Crystal & Symmetry & System & Theory & Result & experiment \\
\hline
hexacelsian (BaAl2Si2O8) & P-3 & - & r2SCAN & length of lattice vector a 5.301 angstrom; lattice parameter c 7.814 angstrom; theoretical density 3.279 g/cc; mean nearest-neighbour distance 1.722 angstrom & a = 5.25, c = 7.84 Å (X-ray diffraction); BaAl2Si2O8 (celsian, C2/c): density 3.34 g/cm³ \\
FrPtH2 & Cmcm & - & r2SCAN & length of lattice vector a 5.923 angstrom; b 11.76 angstrom; lattice parameter c 5.378 angstrom; theoretical density 7.449 g/cc; mean nearest-neighbour distance 2.097 angstrom & - \\
ordered Cd0.25Hg0.75Te & R3m & under 1.5 GPa pressure & r2SCAN & length of lattice vector a 4.597 angstrom; lattice parameter c 44.94 angstrom; theoretical density 7.419 g/cc; mean nearest-neighbour distance 2.811 angstrom; shortest Cd nearest-neighbour distance 2.807 angstrom; maximum distance from Cd to its first-shell neighbors 2.810 angstrom & - \\
NbAgCo3Ni & R3m & (0001) in-plane biaxial strain of +1.5% & r2SCAN & length of lattice vector a 4.771 angstrom; lattice parameter c 11.88 angstrom; theoretical density 9.285 g/cc; mean nearest-neighbour distance 2.510 angstrom; shortest Ni nearest-neighbour distance 2.403 angstrom; maximum distance from Ni to its first-shell neighbors 2.420 angstrom & - \\